Cs5SiAs3 (Pnma): calculated and measured properties

### Volume
| source | value | notes |
|---|---|---|
| r²SCAN+rVV10 | 37.83 Å³/atom | calculated |
| experiment | 38.42 Å³/atom | diffraction |